Calculated properties

Compound; Space group; Case; Functional; Result; experimental value
tetragonal MgXe2; P4/nmm; -; r2SCAN+rVV10; "unscreened Drude plasma frequency ħω_p 2.06 eV; minimum unscreened plasma energy over polarizations 0.00 eV; first (lowest) plasmon energy 2.90 eV; spectral width of the transmission window above the plasmon 5.13 eV; LSPR quality factor −ε′/ε″ (λ = 633 nm) 0.88; solar absorptance of an opaque sample 46 %"; -
rhombohedral La2PdAl6Si4; R-3m; -; r²SCAN; "real part of the dielectric function at 633 nm 6.9; imaginary part of the dielectric function at 633 nm 22"; -
orthorhombic Pd3Sn2; Ibam; 119Sn Mössbauer spectrum; r²SCAN; "chemical isomer shift of tin relative to SnO2 or CaSnO3 1.97 mm/s; Sn Mössbauer ΔE_Q 0.86 mm/s; tin electric field gradient (V_zz) -9.99 ×10²¹ V/m²; EFG asymmetry (Sn) 0.47"; -
MgGeBr4; R-3m; -; r2SCAN+rVV10; "m_h* (ab plane) 1.3 m0; effective mass of holes in the c direction 13 m0"; -
orthorhombic Sr2SnGe2; Cmmm; -; HSE06; calculated band-gap energy 0.00 eV; -
scheelite SmVO4; -; -; r²SCAN; cell volume per atom 12.4 Å3/atom; SmVO4 (I41/amd): volume 13.89 Å³/atom (diffraction)
orthorhombic Ti6MoAl5; Cmmm; -; r²SCAN; density 4.49 g/cm^3; -
CrGeOS; Amm2; -; r2SCAN+rVV10; "plasma energy 2.74 eV; root-mean-square Fermi velocity 2.84 ×10⁵ m/s; interconnect figure of merit ρλ 22.0 ×10⁻¹⁶ Ω m²; ω_p,min 1.25 eV; ħω_p (max) 4.25 eV; ρλ product along the best axis 11.2 ×10⁻¹⁶ Ω m²"; -